Computed values

BaSr2Cd2O5 (C2/m) by r2SCAN+D3(BJ)-ATM => mean electronic relative permittivity 4.343, long-wavelength refractive index (mean over directions) 2.084
AlGa$_3$Zn$_2$O$_8$ (R$\bar{3}$m) by MGGAC (remark: doubtful) => hole mass (harmonic mean over directions) 1.813 m_e
InHg$_2$AgTe$_4$ (I$\bar{4}$2m) by DFT-r2SCAN => lattice constant a 6.545 Å, lattice constant c 12.99 Å, density 6.769 g/cm³, mean distance to the nearest neighbour 2.809 Å
CaHfSb2 (R3m), on the lattice of CaTiSb2 by DFT-PBEsol => density of states within about 0.2 eV of the Fermi level 0.281 states/eV per atom, mean Fermi velocity 6.208 10⁵ m/s
V5Ni (Cmmm) by rev-vdW-DF2 => density of states within about 0.2 eV of the Fermi level 1.253 states/eV per atom
Sb$_2$O$_3$ (P$\bar{1}$) by rVV10 => volume 20.1 Å³ per atom [measured: Sb2O3 (Fd-3m): volume 17.34 Å³/atom (diffraction)]
ZrBi$_2$O$_5$ (Cmc2$_1$) by DFT (LDA) => volume 15.8 Å³ per atom
AlNb$_2$Zr (P4/mmm) by DFT-PBEsol => bulk modulus 133 GPa
L12 Pt$_3$Hf by rSCAN => formation energy -1.13 eV per atom [measured: Pt3Hf (P63/mmc): formation enthalpy -513 kJ/mol (298 K)]
ZrTi2Se6 (R-3), +4.5% biaxial strain in the (0001) plane, other dimensions held by optB86b-vdW => density of states within about 0.2 eV of the Fermi level 0.333 states/eV per atom
AuNb$_3$N (Pm$\bar{3}$m) by DFT (LDA) => density of states within about 0.2 eV of the Fermi level 0.841 states/eV per atom
AlIn$_3$ScN$_5$ (R3m) by r2SCAN+D3(BJ) => hole mass (harmonic mean over directions) 0.535 m_e